Simulation summary

Within DFT (PBEsol), Pd3Si [C2/m] is found to have a formation energy of -0.60 eV/atom. In the lab, Pd3Si (Pnma) shows a formation enthalpy of -253 kJ/mol (298 K).

Pb3SnSe4 [R-3m] (-3% biaxial strain in the (0001) plane) was studied in CHGNet 0.3.0 (machine-learned potential), where its lowest optical phonon at the zone centre (negative if imaginary) equals 18.02 cm⁻¹.

LiPd2Ni9 [P-3m1] (on the lattice of LiPd2Cu9) was studied in r2SCAN+rVV10, where its density of states within about 0.4 eV of the Fermi level equals 0.873 states/eV per atom, its spin polarisation near the Fermi level equals -66.57 % and its largest spin moment on one atom equals 0.834 μB.

Hf2V2C3N [Pmmm] was studied in PET-OMat-S (machine-learned potential), where its formation energy equals -0.80 eV/atom.

Within DFT-LDA, RbK3N4F2 [Cm] is found to have a density of states within about 0.2 eV of the Fermi level of 0.421 states/eV per atom.

HfGeO4 [P2_12_12] was studied in PET-OMat-S (machine-learned potential), where its volume equals 11.0 Å³/atom. In experiments on HfGeO4 (I41/a), the volume is 10.34 Å³/atom (diffraction).

CsHg2GaSe4 [I222] was studied in HSE06 hybrid DFT, where its computed band gap equals 2.38 eV.

Within mBJ, wurtzite ZnS [P63mc] is found to have a computed band gap of 3.81 eV. As measured, it has a band gap of 3.91 eV (2H, 2 K, gap at Gamma).

Ge7S3Se4 [R3m] was studied in PET-OMAD-S (machine-learned potential) (remark: without LO-TO splitting), where its highest zone-center phonon equals 260 cm-1.

Within HISS, Be3ZnS3Te [R3m] is found to have an electron effective mass of 0.34 m_e.

Within PET-OMat-S (machine-learned potential), MgZn4Se3Te2 [R3m] (+2% biaxial strain in the (0001) plane) is found to have an energy relative to the unstrained cell of 5.911 meV/atom and a mean in-plane stress, positive in tension of 1.706 GPa.

Ca3YLu2Rh6 [Cmmm] was studied in PET-OMat-S (machine-learned potential) (remark: without LO-TO splitting), where its highest zone-center phonon equals 225 cm-1.

VMo [Pm-3m] was studied in DFT (PBEsol), where its volume equals 14.0 Å³/atom.

Within N12, MgHg3Te4 [P-4m2] (remark: without LO-TO splitting) is found to have a highest zone-center phonon of 246 cm-1.

La3YO [Pm-3m] (P = 1.5 GPa) was studied in DFT (PBEsol) (remark: without LO-TO splitting), where its highest zone-center phonon equals 310 cm-1.

PbCdSn2S4 [C2/m] was studied in r2SCAN+SOC, where its computed smallest direct gap equals 0.988 eV.